Computed values

In the lab, unstrained GaSe0.5S0.5 (alloy, layered hexagonal, P63/mmc) shows a highest zone-centre phonon of 340 cm⁻¹ (Raman spectroscopy).
Q: What does rVV10 give for ordered GaSe0.5S0.5 [P3m1, trigonal] (uniaxial strain ε = +1.5% along [1-100]) (remark: without LO-TO splitting)?
A: The highest Γ-point phonon frequency is 315 cm-1.

Task: estimate the SevenNet-0 (machine-learned potential) result for Ba2SH2 [P-3m1].
Answer: compression modulus 28 GPa

Task: estimate the r2SCAN meta-GGA result for Au2Ti3W [P4/mmm, tetragonal].
Answer: enthalpy of formation -0.33 eV per atom

Task: estimate the r2SCAN meta-GGA result for Mg3Pd2Ag3 [P-62m].
Answer: resistivity ρ at 300 K 5.9 μΩ·cm

Q: What does HSE06 hybrid DFT give for AgInMg2Se4 [I-42m, tetragonal]?
A: The calculated smallest direct gap is 2.180 eV.

Q: What does r2SCAN meta-GGA give for ordered Mg0.5Zn0.5O [Pmn2_1, orthorhombic] (+1.6% isotropic strain within the (001) plane)?
A: The volume is 12.4 Å³/atom.

Task: estimate the r²SCAN+D3(BJ) result for C2INO [P-1, triclinic] (4 GPa).
Answer: volume 16.4 Å³/atom

Q: What does DFT (PBEsol) give for Cu3Au-type Ni3Pt (+2% (110) biaxial strain, out-of-plane dimension fixed)?
A: The DOS within ~0.2 eV of E_F is 1.645 states/eV per atom, the mean Fermi velocity ⟨v_F⟩ is 2.508 10⁵ m/s, the electron spin polarization in an energy window around E_F is -66.78 %, the largest atomic spin magnetic moment is 0.741 Bohr magnetons, the elastic strain energy is 15.41 meV per atom and the average in-plane normal stress (+ tensile, − compressive) is 10.03 GPa.

Q: What does MS0 give for IrLiO6Rb2 [Fm-3m, cubic]?
A: The calculated smallest direct gap is 0.481 eV.

Q: What does r2SCAN meta-GGA give for AgCs3Te [P6_3/m, hexagonal] (uniaxial strain ε = -1.5% along [0001])?
A: The elastic strain energy is 0.927 meV per atom and the axial stress under uniaxial loading (tensile positive) is -0.402 GPa.

Task: estimate the DFT (PBEsol) result for Ag2MgSnTe4 [I-4, tetragonal].
Answer: unit cell dimension a 6.407 Å, cell length c 12.71 Å, density ρ 5.529 g/cm3 and mean nearest-neighbor separation 2.751 Å

Q: What does rev-vdW-DF2 give for W2CrMo3 [Amm2] (remark: doubtful: it includes the strain energy of another functional's geometry)?
A: The mixing energy relative to WCr2 and WMo2 in the I4/mmm structure is 34.30 meV per atom.

Task: estimate the r2SCAN meta-GGA result for KLiSn2Br6 [R3].
Answer: low-frequency dielectric constant 13.5

Task: estimate the MACE-MPA-0 (machine-learned potential) result for AgPd3 [Pm-3m, cubic] (-1.5% isotropic strain within the (001) plane).
Answer: lowest optical-branch frequency at the BZ center (negative for an imaginary mode) 119.6 cm-1

In experiments on RuTe2 (phase not stated), the band gap is 0.25 eV (thermal gap).
Task: estimate the HSE06 hybrid DFT result for orthorhombic RuTe2.
Answer: calculated VBM–CBM gap 1.15 eV

Q: What does DFT-LDA give for Fe2W [Fd-3m, cubic]?
A: The DOS within ~0.2 eV of E_F is 1.488 states/eV per atom, the electron spin polarization in an energy window around E_F is 9.79 % and the largest atomic spin magnetic moment is 1.077 Bohr magnetons.